DFT results

Formula	Symmetry	Case	Functional	Remark	Result	experiment
rhombohedral LuMo(PO4)3	R3c, No. 161	-	DFT-r2SCAN	-	shear modulus μ 23 GPa; tensile modulus 65 GPa	-
tetragonal Li2Zn5TiS8	P-4, No. 81	-	DFT-HSE06	-	calculated electronic band gap 1.65 eV	-
trigonal CaMg4Bi2Te2	P-3m1, No. 164	-	r2SCAN+rVV10	-	E_f -0.81 eV per atom	-
tetragonal Pd2CuGa	I4/mmm, No. 139	(112) face	DFT-r2SCAN	-	vacuum work function 4.78 eV	-
antiferrodistortive strontium titanate	-	(100) face	DFT-r2SCAN	-	E_vac − E_VBM 6.51 eV	SrTiO3 (cubic perovskite, Pm-3m): ionisation energy = 7.5 eV ((001) face, photoelectron spectroscopy)
Hf2TaN3	I4/mmm	neutral N vacancy, N-rich	DFT-r2SCAN	-	formation energy E_f 0.49 eV	-
monoclinic Bi3CuO6	P2/c, No. 13	-	r2SCAN+U	-	mean atomic volume 15.3 Å³ per atom	-
cubic Sr3Zn3Te2O12	Ia-3d, No. 230	(100) face	r2SCAN+rVV10	may be polar	surface formation energy 1.80 J/m2	-
MoNi20Zn2B6	F-43m	(111) surface	DFT-r2SCAN	on the Ni6Zn side of (111), next to Ni	dissociation barrier of adsorbed H2O (r2SCAN) 0.69 eV; E_a(H2O(g) dissociative adsorption, r2SCAN) 0.11 eV; r2SCAN transition-state energy for H2O dissociation 0.11 eV	-
MnGa3	P42/mnm	-	DFT-r2SCAN	-	net magnetic moment μ 0.00 μ_B/atom	-
orthorhombic Zr2MoCN	Pmma, No. 51	(001) face	DFT-r2SCAN	-	surface formation energy 1.54 J/m2	-
Mg16Zn16Te31S	Cmm2	-	HSEsol	-	E_f -0.79 eV per atom	-